DFT results

Measurements on LiCaN (Pnma) find a formation enthalpy of -217 kJ/mol (powder, high-temperature oxide melt drop solution calorimetry).
Q: What does DFT (PBEsol) give for LiCaN [P42/mmc]?
A: The formation energy is -0.73 eV/atom.